Computed values

Formula & Symmetry & Case & Theory & Calculated gap between the highest occupied and lowest unoccupied levels [eV] & Calculated largest energy gap near the Fermi level [eV] & expt. \\
\hline
SrZn2P2 & I4/mmm & Al-for-Zn substitution, site fraction 1/10 & DFT (LDA) & 0.000 & 0.208 & undoped SrZn2P2 (P-3m1): band gap = 1.7 eV (powder, diffuse reflectance) \\